Computed values

r2SCAN gives Sc₂RuAlO₆ (space group R3̄) a volume of 10.6 Å³ per atom. SevenNet-l3i5 (machine-learned potential) predicts that MgY2HfO6 (space group R-3) has a volume of 13.0 Å³ per atom. HSE06 gives Mn₇Co (space group R3̄m) a volume of 16.4 Å³ per atom. SevenNet-l3i5 (machine-learned potential) predicts that Sc4C3 (space group I-43d) has a volume of 13.5 Å³ per atom. PBEsol gives UPt₄B (space group P6/mmm) a volume of 15.8 Å³ per atom. r2SCAN predicts that In₃As₂Sb (space group Immm) ((001) biaxial strain, ε = +1%) has a volume of 25.0 Å³ per atom. PET-OMAD-S (machine-learned potential) predicts that ZrW2C3 (space group Immm) has a volume of 10.9 Å³ per atom. SevenNet-0 (machine-learned potential) predicts that Co5CuIn6 (space group Cmmm) has a volume of 15.5 Å³ per atom. PBEsol predicts that Mg₂Cu₃SbO₆ (space group R3̄c) ((101̄0) biaxial strain, ε = -2.4%) has a volume of 11.6 Å³ per atom. GAM gives magnesium orthotitanate (space group Imma) (pressure: 4 GPa) a volume of 10.7 Å³ per atom. r2SCAN gives Cu₃In₂Sn₃ (space group R3̄m) a volume of 20.8 Å³ per atom. LDA predicts that nickel germanide (space group C2/m) has a volume of 12.7 Å³ per atom. In the lab, NiGe (Pnma) shows a volume of 13.40 Å³/atom (diffraction). r2SCAN gives Hf3ScBi2 (space group P-4m2) a volume of 23.8 Å³ per atom. HSE06 predicts that Cs₃InF₆ (space group Fm3̄m) has a volume of 23.5 Å³ per atom. PBEsol predicts that Mg3WAu12 (space group P4/mmm) has a volume of 16.9 Å³ per atom. PBEsol predicts that Pb₄SbBr₅ (space group C2/m) has a volume of 35.9 Å³ per atom.